First-principles data

According to r2SCAN+rVV10, BSeF in Pm has a CBM effective mass of 0.45 m₀.

According to DFT-r2SCAN, the tungsten manganese boride W2MnB2 in Immm, no. 71 has a Mn spin moment magnitude (with SOC) of 1.98 μ_B and a total ms (with SOC) of 2.03 μB per formula unit.

At the r2SCAN+rVV10 level, the barium chromium arsenide Ba4CrAs4 in P4_2/nmc, no. 137 shows a valence-band separation Ev1 − Ev2 within the VBM spin channel of 0.00 eV.

According to r2SCAN+rVV10 shifted to the HSE06 gap, C4H12N6NiS2 in P21/c has a lowest photon energy with direct absorption coefficient α_dir ≥ 1 μm⁻¹ of 3.83 eV, a calculated energy difference ΔE (absorption onset minus band gap) of 0.19 eV, a lowest photon energy with direct absorption coefficient α_dir ≥ 10 μm⁻¹ of 5.57 eV, a 589 nm absorption coefficient due to k-conserving transitions of 0.00 per μm and a η_max of an ideal 0.5 μm thick solar cell (direct transitions only) of 0.2 %.

At the DFT-r2SCAN level, Co2MnSn in P4/mmm shows a bulk modulus B of 151 GPa.

According to r2SCAN+U, the magnesium vanadium oxide MgVO3 in Pnma, no. 62 has a volume per atom of 9.5 Å³/atom. Experiment gives MgVO3 (Cmmm) a volume of 13.88 Å³/atom (diffraction).

According to DFT-r2SCAN, W3Mn8Al intermetallic in P3m1, no. 156 (remark: metallic, and in good metals electrons carry most of the heat) has a Pugh's ratio B/G of 1.16, a compressional wave velocity of 4.94 km s⁻¹, a transverse acoustic velocity of 3.13 km s⁻¹, a mean sound velocity vm of 3.44 km s⁻¹, a Debye temperature θD of 434 K and a κ_min of 1.1 W/(m K).

According to DFT-r2SCAN, MnCo4Zn intermetallic in C2/m, no. 12 has a number of electrons in occupied 3d states per Mn atom of 5.8, a band center ε_3d − EF of occupied Mn states of -2.31 eV, a number of electrons in occupied 3d states per Co atom of 7.8, a band center ε_3d − EF of occupied Co states of -2.86 eV, a number of electrons in occupied 3d states per Zn atom of 10 and a band center ε_3d − EF of occupied Zn states of -7.47 eV.